DFT results

At the WC level, a sheet of GaS shows a CBM depth below vacuum of 3.8 eV.

At the PET-OMat-S (machine-learned potential) level, a neutral La vacancy in fluorite-type LaH2 [Fm-3m] (48-atom cell, H-rich) shows an energy of formation of 1.2 eV.

At the DFT-r2SCAN level, orthorhombic Bi2 S1 Se2 [Pnma] shows an ε_∞ (isotropic average) of 12.59 and a n_avg (long-wavelength limit, mean over directions) of 3.548.

At the WC level, the (0 1 0) face of orthorhombic titanium monosilicide (TiSi) [Cmmm] (thickness t = 8.4 Å) shows an electronic density of states near the Fermi level (within about 0.2 eV) of 0.876 states/eV per atom.

According to DFT-r2SCAN, triclinic Al1 B1 Ga3 In1 P6 [P1] has an average distance from B to its 4 nearest neighbors of 2.040 Å.

According to DFT (LDA), the (11-20) face of hexagonal aluminum monoxycarbide (Al2CO) [P-6m2] (thickness t = 8.6 Å) has an ionization potential (IP) of 5.3 eV.

According to DFT-PBE, a Fe-for-Al substitution (FeAl) in hexagonal titanium cadmium aluminum carbide Ti4CdAlC2 [P-6m2] (on 1 of 4 sublattice sites) has a unit-cell edge length a of 3.073 Å, a lattice parameter c of 14.14 Å, an average bond length at the dopant site (12 nearest neighbors) of 2.966 Å and a relative change in mean atomic volume of -0.808 %.

According to HSE06@PBE, the (100) surface of MgSiO3 [C2/m] (5.2 Å film) has a calculated VBM–CBM gap of 4.7 eV. As measured, bulk MgSiO3 (enstatite, Pbca) has a band gap of 8.8 eV (300 K, normal-incidence specular reflectance).

According to DFT (LDA), a sheet of WS2 [P63/mmc] (3 layers) has an ionization potential (IP) of 5.4 eV. Experimentally, WS2 (R3m) has an ionisation energy of 5.74 eV (film, 1 layer).

At the DFT-r2SCAN level, the (100) surface of TiWGe2Si2 [C2] (6.2 Å film) shows a vacuum work function of 4.4 eV.

According to DFT-PBEsol, the (001) surface of MnP-type CrP [Pnma] (8.8 Å film) (remark: doubtful) has a vacuum work function of 4.9 eV.

According to GLLB-SC, the (0 1 0) face of monoclinic calcium acetylide-II (thickness t = 6.1 Å) has a calculated VBM–CBM gap of 4.1 eV.

At the rigid-ion Morse (force field) level, the (1 0 0) face of monoclinic magnesium tin oxide Mg2Sn3O8 [C2/m] (thickness t = 4.9 Å) shows a specific surface energy of 0.6 J m⁻².

According to DFT-PBE, a P-for-S substitution (PS) in rhombohedral indium aluminum sulfide InAlS3 [R3c] (on 1 of 18 sublattice sites) has a substitutional energy of 2.1 eV.

According to MACE-MPA-0 (machine-learned potential), the (1 0 0) face of tetragonal intermetallic Sr2Pb3 [P4/mbm] (thickness t = 16.9 Å) has a specific surface energy of 0.5 J m⁻².

According to DFT-PBEsol, a neutral Zn-on-Zr antisite defect (ZnZr) in C15 ZrZn2 [Fd-3m] (supercell of 24 atoms) has an electronic density of states near the Fermi level (within about 0.4 eV) of 0.770 states/eV per atom.

According to PET-MAD-S 1.6 (machine-learned potential), a neutral Zr-on-Ti antisite defect (ZrTi) in orthorhombic hafnium zirconium titanium nitride HfZr2TiN4 [Pmm2] (32-atom supercell, referenced to the pure elements) has an energy of formation of -0.4 eV.

At the DFT-PBE level, cubic yttrium trifluoride (YF3) [Pm-3m] shows an ε_∞ (isotropic average) of 1.966, a n_avg (long-wavelength limit, mean over directions) of 1.402 and a refractive index difference n_e − n_o of 0.000. Experiment gives YF3 (Pnma) an electronic permittivity of 2.289 (along a, 295 K, polarized infrared reflectance) and a refractive index of 1.46 (at 2500 nm).

According to DFT-PBE, a Ta-for-Hf substitution (TaHf) (site 2 of 3) in hexagonal intermetallic Hf5Zr [P-6m2] (on 1 of 20 sublattice sites) has an electronic density of states near the Fermi level (within about 0.4 eV) of 0.908 states/eV per atom.

According to DFT-PBE, the (11-20) face of rhombohedral Pb2 S1 Se1 [R-3m] (thickness t = 6.5 Å) has a vacuum work function of 4.4 eV.

At the DFT-PBE level, a Ti-for-Al substitution (TiAl) (site 1 of 2) in triclinic indium gallium aluminum selenide InGaAl2Se6 [P1] (Ti doping level: 25%) shows a calculated largest gap near E_F of 0.888 eV and a calculated gap between the highest occupied and lowest unoccupied levels of 0.233 eV.

According to PBE+D3(BJ), a neutral Te-on-Cd antisite defect (TeCd) in a sheet of lead cadmium telluride PbCdTe2 (36-atom supercell, referenced to the pure elements) (remark: doubtful: it includes the strain energy of another functional's geometry) has an energy of formation of 1.1 eV.

According to PBE+D3, a neutral N-site vacancy (VN) (site 3 of 4) in trigonal indium aluminum nitride InAl3N4 [P3m1] (supercell of 32 atoms) (remark: doubtful) has a cell spin magnetic moment of 0.499 μB and a max. atomic spin moment m_s of 0.062 μB.

At the PBEsol0 level, Fe substituting for In in zinc-blende InAs [F-43m] (1 in 16) shows a calculated largest gap near E_F of 0.997 eV, a calculated gap between the highest occupied and lowest unoccupied levels of 0.997 eV and a max. atomic spin moment m_s of 3.632 μB. When undoped InAs (zincblende, F-43m) is measured, the band gap is 0.36 eV (300 K, direct).

According to PET-OMat-S (machine-learned potential), a neutral Ti-on-Al antisite defect (TiAl) in 211 MAX phase Ti2AlC (32-atom supercell, referenced to the pure elements) has an energy of formation of 1.1 eV.

At the DFT-PBEsol level, triclinic Ge1 Os3 Ru1 Sn3 [P1] shows an E_form of 0.2 eV per atom.

At the DFT-r2SCAN level, Sb substituting for Se in WMoSe2Te2 [P-6m2] (1 in 8) shows a calculated largest gap near E_F of 0.634 eV and a calculated gap between the highest occupied and lowest unoccupied levels of 0.000 eV.

At the DFT-r2SCAN level, the (0 1 0) face of monoclinic indium gallium aluminum phosphide InGa2AlP4 [Cm] (thickness t = 9.8 Å) shows a calculated minimum direct energy gap of 2.030 eV.

At the DFT-PBE level, Pt5Pd3 [P2/m] (remark: doubtful) shows an electronic density of states near the Fermi level (within about 0.4 eV) of 1.488 states/eV per atom.

At the BLYP level, a (111) film of gold (Au) (~12 Å thick, outermost Au replaced by Al) shows a vacuum work function of 3.4 eV.

At the DFT-PBEsol level, the (1 1 0) face of tetragonal hafnium titanium nitride HfTiN2 [P4/mmm] (thickness t = 10.9 Å) shows a vacuum work function of 2.5 eV.

According to DFT-PBE, the (0 0 1) face of cubic cobalt (Co) [Fm-3m] (thickness t = 8.8 Å) has an electronic density of states near the Fermi level (within about 0.2 eV) of 1.208 states/eV per atom, a spin polarisation in the vicinity of the Fermi level of -75.69 % and a max. atomic spin moment m_s of 1.872 μB.